First-principles data

At the HSE06@PBE level, rhombohedral ordered Mg0.5Cd0.5Se in R3m shows a calculated band gap of 2.2 eV.

According to PBEsol, CsCl-type ruthenium monoaluminide (biaxially strained by -3% in the (001) plane) has a calculated band gap of 0.0 eV. In experiments on unstrained RuAl (Pm-3m), the band gap is 0 eV (metallic, no gap).

According to AM05, trigonal NbTiCN in P3m1 (at the lattice parameters of NbMoCN) has a calculated band gap of 0.0 eV.

At the PBEsol level, CsCl-type AuLu shows a bulk modulus of 108 GPa.